Calculated properties

Calculations on Cl substituting for Se in a sheet of NbWS3Se (16.7% Cl) with DFT (PBEsol) (remark: doubtful) yield an electron work function of 5.8 eV.
With DFT (PBE), we obtain for a (001)-oriented surface of Al$_{2}$NiCo [P2$_{1}$, No. 4] (9.1 Å thick layer) an electron work function of 4.4 eV.
With DFT (PBE), we obtain for the (010) surface of GeC5Si2 [Cm] (7.5 Å film) an electron work function of 5.0 eV.
With DFT (PBE), we obtain for a (001)-oriented surface of C49 HfSi$_{2}$ [Cmcm, No. 63] (9.1 Å thick layer) an electron work function of 4.1 eV. When HfSi2 (Cmcm) is measured, the work function is 4.51 eV (298 K).
With vdW-DF-cx, we obtain for a (010)-oriented surface of Si$_{3}$CSn$_{2}$ [Imm2, No. 44] (11.8 Å thick layer) an electron work function of 4.4 eV.
Calculations on the (110) surface of Hf2RuNi [P4/mmm] (9.1 Å film) with DFT (PBEsol) yield an electron work function of 3.8 eV.
With DFT (PBE), we obtain for the (0001) surface of C40 VSi2 [P6422] (8.5 Å film) an electron work function of 4.1 eV. Experiment gives VSi2 (P6222) a work function of 3.2 eV (298 K).
Calculations on a (100)-oriented surface of ordered Ta$_{0.5}$Nb$_{1.5}$VC$_{3}$ [C2/m, No. 12] (13.8 Å thick layer) with DFT-LDA yield an electron work function of 4.3 eV.
Calculations on the (11-20) surface of Si9C [R3m] (7.4 Å film) with r2SCAN meta-GGA yield an electron work function of 5.1 eV.
Calculations on the (001) surface of Co2GeSi [P21] (4.5 Å film) with AM05 yield an electron work function of 4.4 eV.
With MS2, we obtain for a 2D form of WReS$_{4}$ [Pm, No. 6] (2-layer stack) an electron work function of 4.4 eV.
Calculations on a (100)-oriented surface of NbTiO$_{4}$ [Cmmm, No. 65] (9.9 Å thick layer) with DFT (PBEsol) yield an electron work function of 4.8 eV.
With r2SCAN meta-GGA, we obtain for a (001)-oriented surface of C54 TiSi$_{2}$ [Fddd, No. 70] (10.6 Å thick layer) an electron work function of 3.7 eV. In the lab, TiSi2 (Fddd) shows a work function of 4.53 eV (photoemission in ultrahigh vacuum).
Calculations on a (001) film of Fe2CoO3 (about 13 Å thick, with Sn for the outermost Fe) with DFT (PBEsol) yield an electron work function of 4.0 eV.
With DFT (PBE), we obtain for the (11-20) surface of Ga2PSb [R3m] (6.1 Å film) an electron work function of 4.9 eV.
With r²SCAN+SOC, we obtain for a (100)-oriented surface of TlCu$_{2}$Se$_{2}$ [I4/mmm, No. 139] (7.6 Å thick layer) an electron work function of 5.2 eV.